When Pb₂Si₂Ge₃C [No. 42] is calculated with DFT-PBE, the DOS at E_F is 0.349 states/eV per atom. When TiWO5 [Amm2] is calculated with DFT-PBEsol, the average volume per atom is 12.9 Å³ per atom. We ran revPBE on the potassium gold chloride KAuCl₂ [No. 38] and found that its E_form is -0.99 eV/atom. Experimentally, Si (Fd-3m) has a shear modulus of 66.5 GPa, a Young's modulus of 160 GPa (roughly), a C11 of 166 GPa (cubic, single crystal, 298 K), a C12 of 63.9 GPa (diamond, single crystal, pure), a C44 of 79 GPa (diamond, single crystal, 298 K, p-type, 160 ohm cm, Debye-Sears effect) and a Poisson's ratio of 0.27 (single crystal, in (100) plane). We ran Tersoff (force field) on diamond cubic Si and found that its G_H is 57.13 GPa, its VRH-averaged elastic modulus E is 143.8 GPa, its elastic stiffness coefficient c11 is 169.3 GPa, its elastic stiffness coefficient c12 is 64.18 GPa, its elastic stiffness coefficient c44 is 60.39 GPa and its Poisson's ratio ν_H in the Hill approximation is 0.259. We ran GFN1-xTB (tight binding) on GeSi₅N₈ [No. 6] (biaxially strained by +0.75% in the (001) plane) and found that its average volume per atom is 11.7 Å³ per atom. We ran DFT-PBE on SnGe2N4 [R3m] (+0.8% biaxial strain in the (0001) plane) and found that its theoretical VBM–CBM gap is 0.64 eV. When the Mn-Co-Ni compound MnCoNi₆ [No. 123] (-3% strain along [110], no Poisson relaxation) is calculated with MEAM (force field), the strain energy is 10.92 meV per atom and the uniaxial normal stress (compression negative) is -11.04 GPa. We ran DFT-PBEsol on the tantalum vanadium carbide TaVC₂ [No. 174] and found that its E_form is -0.01 eV/atom. We ran GFN1-xTB (tight binding) on Ti₃VC₂N₂ [No. 160] (biaxially strained by -3% in the (0001) plane) and found that its strain energy is 25.69 meV per atom and its average in-plane normal stress (+ tensile, − compressive) is -16.02 GPa. We ran DFT-PBE on PtCo₃GeSi₃ [No. 6] (biaxially strained by +1.2% in the (001) plane) and found that its DOS at E_F is 0.364 states/eV per atom, its strain energy is 3.471 meV per atom and its average in-plane normal stress (+ tensile, − compressive) is 3.422 GPa. When WSeTe [No. 164] (ordered, space group P3̄m1, 10% unlike pairs) is calculated with optB86b-vdW (remark: doubtful: it includes the strain energy of another functional's geometry), the energy relative to the P63mc ordering is 5.002 meV per atom. When TaWS₂Se₂ [No. 156] (biaxially strained by -0.75% in the (0001) plane) is calculated with r2SCAN+rVV10, the lattice parameter along the a axis is 3.286 angstrom, the c lattice constant is 12.75 angstrom, the density is 8.174 g/cc, the mean nearest-neighbour distance is 2.473 angstrom, the shortest W–X distance (X in the first shell) is 2.424 angstrom and the largest W–ligand distance in the first coordination shell is 2.535 angstrom.